Ag2CdTiS4 [I-4, tetragonal] by r2SCAN+rVV10 → volume 23 Å³/atom
AlPS4 [P-42c] by rev-vdW-DF2 → volume 24 Å³/atom [experiment: AlPS4 (P222): volume = 23.99 Å³/atom (diffraction)]
HgReO4 [P-1, triclinic] by r2SCAN → volume 18 Å³/atom
SrSnN2 [R-3m, rhombohedral] by HSE06 → volume 14 Å³/atom
CsTlF3 [Fm-3m, cubic] by r2SCAN+rVV10 → volume 21 Å³/atom
LuRh7 [Fm-3m, cubic] by PBEsol → volume 14 Å³/atom
K2BaBiH [P4/mmm, tetragonal] by r2SCAN → volume 32 Å³/atom
RuAs2O6 [P-31m] by r2SCAN → volume 10 Å³/atom
Mn2O3 [R-3, rhombohedral] by r2SCAN+U → volume 10 Å³/atom [experiment: Mn2O3 (Ia-3): volume = 10.44 Å³/atom (diffraction)]
Li2ThCl6 [P-31m, trigonal] by r2SCAN+rVV10 → volume 24 Å³/atom
Rb3AgPdO4 [Cmcm, orthorhombic] by r2SCAN → volume 20 Å³/atom
ScMgSn2 [P4/mmm, tetragonal] by r2SCAN → volume 23 Å³/atom
LiBaSb [P-6m2, hexagonal] by r2SCAN+rVV10 → volume 32 Å³/atom [experiment: LiBaSb (P63/mmc): volume = 31.22 Å³/atom (293 K, diffraction)]
IrIn3 [Pnma, orthorhombic] by r2SCAN → volume 21 Å³/atom
TaHgPbBi [P4/nmm, tetragonal] by r2SCAN → volume 26 Å³/atom
Fe3ZnAl2 [C2/m, monoclinic] by r2SCAN → volume 13 Å³/atom
CoZrCl7 [C2/m, monoclinic] by r2SCAN+rVV10 → volume 24 Å³/atom
SrNbO2N [P4mm, tetragonal] by r2SCAN → volume 14 Å³/atom
NaPbSb [P63mc, hexagonal] by r2SCAN+rVV10 → volume 34 Å³/atom
Bi3TeBr [R3m, rhombohedral] by rev-vdW-DF2 → volume 36 Å³/atom
LiUNbO6 [P21/c, monoclinic] by r2SCAN → volume 14 Å³/atom
KAl2Ge [P4/nmm, tetragonal] by r2SCAN → volume 23 Å³/atom
rhombohedral LaAlO3 by r2SCAN+rVV10 → volume 11 Å³/atom [experiment: volume = 11.05 Å³/atom (diffraction)]
Li2IrF [R-3m, rhombohedral] by r2SCAN → volume 11 Å³/atom
CuZn3Te3Br [R3m] by r2SCAN+rVV10 → volume 27 Å³/atom
NaGaO2 [I-42d] by HSE06 → volume 13 Å³/atom [experiment: NaGaO2 (Pna21): volume = 13.12 Å³/atom (diffraction)]
(NO2F)(ClF5) [Cmc21, orthorhombic] by r2SCAN+rVV10 → volume 13 Å³/atom
LaRh2Al [R-3m, rhombohedral] by r2SCAN → volume 18 Å³/atom
GeOsSe [P21/c] by r2SCAN+rVV10 → volume 17 Å³/atom
La2RuAl3 [R-3m, rhombohedral] by PBE → volume 21 Å³/atom
ordered Ba0.5Sr0.5O [Pmmn, orthorhombic] by HSE06 → volume 19 Å³/atom
Mg2SbN3 [Cmcm] by r2SCAN+rVV10 → volume 12 Å³/atom